According to DFT (PBE), rhombohedral lanthanum orthoferrite (LaFeO3) (R3m) has an a of 5.570 Å, a c-axis lattice parameter of 6.930 Å, a ρ of 6.495 g/cm^3 and a mean nearest-neighbor separation of 2.035 Å. When LaFeO3 (orthorhombic perovskite, Pbnm setting, Pnma) is measured, the density is 6.656 g/cm³ (X-ray density).
According to DFT (PBEsol), InGaNAs (P3m1) (+2.4% uniaxial strain along [0001]) has an a of 3.731 Å, a c-axis lattice parameter of 6.336 Å, a ρ of 5.944 g/cm^3, a mean nearest-neighbor separation of 2.140 Å, a min. N–1NN distance of 1.958 Å and a longest N–X distance (X = first-shell neighbor) of 1.958 Å.
According to DFT (PBE), rhombohedral AgNaClI (R3m) (at 2 GPa) has an a of 4.252 Å, a ρ of 4.741 g/cm^3, a mean nearest-neighbor separation of 2.840 Å and a mean bond length between the Ag site and its 6 nearest neighbours of 2.933 Å.
According to DFT (PBE), monoclinic Zn5CdO6 (Cm) has an a of 12.29 Å, a b-axis length of 3.333 Å, a c-axis lattice parameter of 7.943 Å, a ρ of 5.649 g/cm^3, a mean nearest-neighbor separation of 2.015 Å and a lattice angle β of the conventional cell of 104.7 degrees.
According to DFT (PBE), orthorhombic NbVO4 (Pmmm) (spins ferromagnetic) has an a of 2.976 Å, a b-axis length of 6.690 Å, a c-axis lattice parameter of 6.731 Å, a ρ of 5.151 g/cm^3 and a mean nearest-neighbor separation of 1.993 Å.
At the DFT (PBEsol) level, alpha-cristobalite silicon dioxide (P41212) (+1% uniaxial strain along [110]) shows an a of 5.071 Å, a c-axis lattice parameter of 7.048 Å, a ρ of 2.202 g/cm^3, a mean nearest-neighbor separation of 1.620 Å, a min. Si–1NN distance of 1.620 Å and a longest Si–X distance (X = first-shell neighbor) of 1.620 Å. As measured, unstrained SiO2 (cristobalite, tetragonal, P41212) has a density of 2.3 g/cm³. As measured, unstrained SiO2 (α-cristobalite, P41212) has a = 4.96, c = 6.94 Å.
At the DFT (PBE) level, orthorhombic AlCuLi2N2 (Pmn21) shows an a of 3.202 Å, a b-axis length of 7.544 Å, a c-axis lattice parameter of 4.762 Å, a ρ of 3.823 g/cm^3 and a mean nearest-neighbor separation of 1.949 Å.
At the DFT (PBE) level, PtAgCu2 (R-3m) shows an a of 2.768 Å, a c-axis lattice parameter of 52.39 Å, a ρ of 12.32 g/cm^3, a mean nearest-neighbor separation of 2.695 Å, a min. Pt–1NN distance of 2.666 Å and a longest Pt–X distance (X = first-shell neighbor) of 2.768 Å.
At the DFT (PBE) level, L11 CuPt shows an a of 2.736 Å, a c-axis lattice parameter of 13.00 Å, a ρ of 15.29 g/cm^3, a mean nearest-neighbor separation of 2.681 Å, a min. Pt–1NN distance of 2.681 Å and a longest Pt–X distance (X = first-shell neighbor) of 2.736 Å. As measured, CuPt (R-3m) has a = 2.7, c = 12.9 Å (L1_1 (rhombohedral, ordered)). As measured, CuPt (hongshiite, R-3m) has a density of 15.75 g/cm³.
At the PBE+D3(BJ) level, orthorhombic aluminium oxychloride (AlOCl) (Pmmn) (-2% uniaxial strain along [100]) shows an a of 3.086 Å, a b-axis length of 3.658 Å, a c-axis lattice parameter of 7.850 Å, a ρ of 2.939 g/cm^3, a mean nearest-neighbor separation of 2.015 Å and a min. O–1NN distance of 1.879 Å. When AlOCl (Pmmn) is measured, a = 3.61, b = 3.62, c = 7.67 Å (diffraction, on the paper's own axes). When unstrained AlOCl (Pmmn) is measured, the density is 2.6 g/cm³ (powder, X-ray density, X-ray diffraction).
According to DFT (PBE), Ti7Nb2 (P-6m2) (+0.8% uniaxial strain along [0001]) has an a of 4.627 Å, a c-axis lattice parameter of 8.468 Å, a ρ of 5.509 g/cm^3, a mean nearest-neighbor separation of 2.717 Å, a min. Ti–1NN distance of 2.671 Å and a longest Ti–X distance (X = first-shell neighbor) of 3.029 Å.
According to DFT (PBEsol), orthorhombic PtHfSi (Pnma) (-1.5% uniaxial strain along [001]) has an a of 6.566 Å, a b-axis length of 3.891 Å, a c-axis lattice parameter of 7.399 Å, a ρ of 14.11 g/cm^3, a mean nearest-neighbor separation of 2.534 Å and a min. Si–1NN distance of 2.445 Å. In experiments on PtHfSi (Pnma), a = 6.544, b = 3.88, c = 7.5 Å (X-ray diffraction, on the paper's own axes).
At the DFT (PBE) level, hexagonal Mn6Nb7B2C6 (P6/m) shows an a of 9.562 Å and a c-axis lattice parameter of 3.051 Å.
At the DFT (PBEsol) level, trigonal Sn3Cu2AuNi6 (P-3m1) (+1% biaxial strain in the (0001) plane) shows an a of 4.253 Å, a c-axis lattice parameter of 10.33 Å, a ρ of 10.60 g/cm^3, a mean nearest-neighbor separation of 2.532 Å, a min. Sn–1NN distance of 2.515 Å and a longest Sn–X distance (X = first-shell neighbor) of 3.031 Å.
According to DFT (PBEsol), hexagonal Li8GeO6 (P63cm) (-0.5% uniaxial strain along [1-100]) has an a of 5.462 Å, a c-axis lattice parameter of 10.72 Å, a ρ of 2.680 g/cm^3, a mean nearest-neighbor separation of 1.880 Å, a min. Ge–1NN distance of 1.759 Å and a longest Ge–X distance (X = first-shell neighbor) of 1.804 Å. Measurements on unstrained Li8GeO6 (P63cm) find a = 5.501, c = 10.722 Å (diffraction).
At the DFT (PBEsol) level, Hf2SnGeO8 (Immm) (at 7.5 GPa) shows an a of 6.204 Å, a b-axis length of 6.582 Å, a c-axis lattice parameter of 6.628 Å, a ρ of 8.298 g/cm^3, a mean nearest-neighbor separation of 1.951 Å and a min. Sn–1NN distance of 1.987 Å.